Computed values

Formula  Space group  observed  Functional  Calculated electronic band gap [eV]
IrSbTe  P213  -  HSE06  1.2
SrS2  I4/mcm  SrS2 (C2/c): band gap 2.47 eV (nanostructure, diffuse reflectance)  HSE06 with spin-orbit coupling  2.3
KHCO3  No. 1  -  PBE0  7.6
Br1 Zr1  No. 187  -  PBE  0.0
S3 Zr1  No. 11  optical gap 2.08 eV (ZrSe3 type, single crystal, indirect exciton gap, E perpendicular to b, optical absorption)  HSE06  2.0
Bi1 I3 O2 Pb2  No. 99  -  HSE06  1.0
Ca4 Mn1 S5  No. 166  -  r2SCAN+rVV10  2.1
Cs2PtF6  P-3m1  -  HSE06  5.1
Al1 F6 Y1  No. 225  -  PBE  7.3
O1 Pb1  No. 129  band gap 1.94 eV (300 K, optical absorption)  HSE06  2.0
KCrS2  R-3m  -  PBE  1.2
O6 Pd1 Pt1 Sn1  No. 146  -  HSE06  3.0